DFT results

Calculations on Al3NPAs (No. 156) with revPBE yield an atomic volume of 18.4 Å³ per atom.
Calculations on ordered CdS0.25Se0.25Te0.5 (No. 6) (under 0.5 GPa) with hybrid DFT (HSE06) yield a calculated band gap of 0.71 eV.
Calculations on Tb3MnNi3 (No. 11) with DFT (PBE) yield a cell length a of 4.081 Å, a lattice parameter b of 13.10 Å, a length of lattice vector c of 5.381 Å and an interaxial angle β in the conventional cell of 112.0 deg.
Calculations on W2Mo5 (No. 12) (uniaxial strain ε = -0.5% along [001]) with DFT (PBEsol) yield a cell length a of 9.435 Å, a lattice parameter b of 4.441 Å, a length of lattice vector c of 5.178 Å, a mass per unit volume of 13.03 g/cm^3, a mean distance to the closest neighbouring atom of 2.705 Å and a minimum first-shell distance around Mo of 2.704 Å.
Calculations on MgCuO2 (P-6m2) with DFT (PBE) yield a density of electronic states g(E) within roughly 0.2 eV on either side of the Fermi level of 0.451 states/eV per atom, a mean Fermi speed of 2.911 10⁵ m/s and a DOS spin polarization near E_F of 9.82 %.
With DFT (r2SCAN), we obtain for AgInAsCl (No. 156) ((0001) in-plane biaxial strain of +2%, no out-of-plane cell relaxation) an energy difference ΔE with respect to the unstrained lattice of 7.038 meV/atom and a mean biaxial stress (tension positive) of 1.918 GPa.
With HSE06@PBE, we obtain for GaAlN2 (Cm) a calculated band gap of 4.23 eV.
With HSE06@PBE, we obtain for ordered MgPb2S2.5Se0.5 (No. 156) a calculated band gap of 1.88 eV.
With DFT-LDA, we obtain for a sheet of TiS2 (on the lattice of HfS2) a VBM depth below vacuum of 6.33 eV.
Calculations on YSc5GaN7 (No. 8) (+1.6% isotropic strain within the (001) plane) with DFT (PBEsol) yield a distance from Ga to its farthest first-shell neighbor of 2.242 Å and a strain perpendicular to the (001) plane of -1.106 %.
With DFT-LDA, we obtain for KFe2Hg9 (P6/mmm) a net spin moment of 0.46 μ_B/atom.
Calculations on K6CoGe2O8 (No. 2) with DFT (r2SCAN) yield a net spin moment of 0.18 μ_B/atom.
With GW (G0W0@PBE), we obtain for ordered Ge0.5Si0.5O2 (No. 65) (-0.75% isotropic strain within the (001) plane) a calculated band gap of 5.06 eV.
With DFT (PBEsol), we obtain for TiSiO4 (No. 31) a bulk modulus B_0 of 248 GPa.
With MACE-MPA-0 (machine-learned potential), we obtain for ordered Pd2Ge0.75Si0.25 (No. 187) a lowest zone-centre optic mode frequency (negative when imaginary) of -59.26 cm⁻¹.
With RPBE, we obtain for ordered Ga0.5Al0.5P (No. 156) (P3m1 configuration, 12% heteroatomic pairs) a total energy with respect to the P3m1 configuration with 38% unlike-atom pairs of -0.678 meV/atom.
Calculations on LaSH (No. 129) with PBE+D3 yield an atomic volume of 17.7 Å³ per atom.
With SevenNet-l3i5 (machine-learned potential), we obtain for LiCu3O2 (No. 166) a ΔH_f of -0.75 eV/atom.
With MACE-MPA-0+D3(BJ) (machine-learned potential), we obtain for ordered PbZr0.5Hf0.5O3 (No. 99) an atomic volume of 14.6 Å³ per atom.
With DFT (PBEsol), we obtain for LiZn (No. 166) (under 3 GPa) a density of electronic states g(E) within roughly 0.2 eV on either side of the Fermi level of 0.319 states/eV per atom and a mean Fermi speed of 9.830 10⁵ m/s.
With PET-OMAD-S (machine-learned potential), we obtain for InGaAlP3 (P3m1) an arithmetic mean of the Voigt and Reuss shear moduli of 36.38 GPa, a polycrystalline Young's modulus (Hill) of 93.75 GPa, a stiffness matrix element C11 of 128.9 GPa, a stiffness matrix element C12 of 49.08 GPa, a stiffness matrix element C13 of 41.46 GPa and a stiffness matrix element C33 of 142.8 GPa.
Calculations on ordered InP0.4As0.6 (No. 44) with GFN1-xTB (tight binding) (remark: without LO-TO splitting) yield a highest phonon wavenumber at q = 0 (without LO–TO splitting) of 341 cm⁻¹.
With DFT (r2SCAN), we obtain for AgCo2 (No. 164) a net spin moment of 1.22 μ_B/atom.
Calculations on PbZnSSe (P4/mmm) with PET-OMat-S (machine-learned potential) yield a bulk modulus B_0 of 53 GPa.
With MACE-MPA-0+D3(BJ) (machine-learned potential), we obtain for YLuSi2O7 (No. 5) (-0.75% isotropic strain within the (001) plane) an energy difference ΔE with respect to the unstrained lattice of 0.959 meV/atom and a mean biaxial stress (tension positive) of -1.605 GPa.
Calculations on ordered Ga0.5Al0.5P0.5Sb0.5 (No. 160) with rVV10 yield a mass per unit volume of 4.024 g/cm^3, a mean distance to the closest neighbouring atom of 2.475 Å, a cell length a of 4.173 Å, a length of lattice vector c of 20.47 Å and a mean bond length between the P site and its 4 nearest neighbours of 2.483 Å.
With SevenNet-l3i5+D3(BJ) (machine-learned potential), we obtain for ScLuO3 (No. 156) (+1.6% isotropic strain within the (0001) plane) an energy difference ΔE with respect to the unstrained lattice of 5.415 meV/atom and a mean biaxial stress (tension positive) of 4.546 GPa.
Calculations on 2H-SnS2 (No. 164) with GW (G0W0@PBE) yield a calculated E_g^dir of 2.504 eV. Experiment gives it a smallest direct gap of 2.88 eV (CdI2 type (C6), direct transition, optical absorption).
Calculations on ordered W0.75Mo0.25 (No. 166) (-1% isotropic strain within the (0001) plane) with DFT (PBE) yield a density of electronic states g(E) within roughly 0.2 eV on either side of the Fermi level of 0.492 states/eV per atom, a mean Fermi speed of 7.633 10⁵ m/s, an energy difference ΔE with respect to the unstrained lattice of 5.279 meV/atom and a mean biaxial stress (tension positive) of -5.083 GPa.
With DFT (PBE), we obtain for zinc blende CdS (No. 216) (under 4 GPa) (remark: without LO-TO splitting) a highest phonon wavenumber at q = 0 (without LO–TO splitting) of 245 cm⁻¹. As measured, CdS (F-43m) has a highest zone-centre phonon of 246 cm⁻¹ (film, 4.1 nm, 100 K, in situ resonant Raman).
With DFT-LDA, we obtain for LiH (Fm-3m) (+2% uniaxial strain along [111]) an average high-frequency dielectric constant of 4.962. As measured, unstrained LiH (Fm-3m) has an electronic permittivity of 3.6 (low temperature).
Calculations on Ti4CN3 (No. 123) with DFT (PBE) yield an atomic volume of 9.7 Å³ per atom.